{"compound": "orthorhombic MgH2", "space_group": "Pbca", "method": "r2SCAN", "ρ_calc [g/cm^3]": 1.63, "E_hull (compound itself excluded from the hull) [meV/atom]": 47, "cohesive energy per atom [eV per atom]": 2.35, "observed": "MgH2 (P42/mnm): density 1.4 g/cm³, cohesive energy 2.274 eV per atom (298.15 K, atomisation enthalpy at 298 K)"}
{"compound": "orthorhombic CrSbO4", "space_group": "Cmmm", "system": "start: HSE06", "method": "DFT (HSE06)", "bandgap of the HSE06 calculation used as input to G0W0 [eV]": 2.98}
{"compound": "tetragonal KMn2CuP2", "space_group": "P4/nmm", "method": "r2SCAN", "net spin moment [μ_B/atom]": 0.00}
{"compound": "orthorhombic CuBeI3", "space_group": "C2221", "method": "r2SCAN+rVV10", "ρ_calc [g/cm^3]": 5.08, "cohesive energy per atom [eV per atom]": 2.93}
{"compound": "triclinic NdTcB2O8", "space_group": "P1", "method": "r2SCAN+rVV10", "ρ_calc [g/cm^3]": 3.62, "E_hull (compound itself excluded from the hull) [meV/atom]": 19}
{"compound": "rhombohedral Ca4Bi2Se2S5", "space_group": "R-3m", "method": "r2SCAN", "net spin moment [μ_B/atom]": 0.00}
{"compound": "cubic Ba2CrOsO6", "space_group": "Fm-3m", "method": "r2SCAN+U", "ρ_calc [g/cm^3]": 8.00, "E_hull (compound itself excluded from the hull) [meV/atom]": 17}
{"compound": "Rb2Zn3O4", "space_group": "C2/c", "method": "r2SCAN", "optical dielectric constant calculated with r2SCAN": 3.59}
{"compound": "orthorhombic CaMn2Cu3P3", "space_group": "Amm2", "method": "r2SCAN", "ΔHf [eV per atom]": -0.51}
{"compound": "triclinic LiZnBO3", "space_group": "P-1", "method": "HSE06", "calculated direct band gap [eV]": 5.78}
{"compound": "trigonal Mn2Co2NiSn", "space_group": "P-3m1", "method": "PBE", "net spin moment [μ_B/atom]": 1.67}
{"compound": "monoclinic ordered Ta0.5Nb0.5ClF3", "space_group": "C2", "method": "r2SCAN+rVV10", "ΔHf [eV per atom]": -2.88}
{"compound": "Cs2TcCl6", "space_group": "Fm-3m", "method": "r2SCAN", "net spin moment [μ_B/atom]": 0.00}
{"compound": "cubic K2Be2O3", "space_group": "I213", "method": "HSE06", "net spin moment [μ_B/atom]": 0.00}
{"compound": "triclinic BiCuW2O8", "space_group": "P-1", "method": "DD-r2SCANH with spin-orbit coupling", "calculated energy band gap [eV]": 2.21, "observed": "smallest direct gap 1.97 eV (triclinic, powder, steady-state photoluminescence)"}
{"compound": "hexagonal RbBaAs", "space_group": "P63/mmc", "method": "r2SCAN", "ΔHf [eV per atom]": -0.96}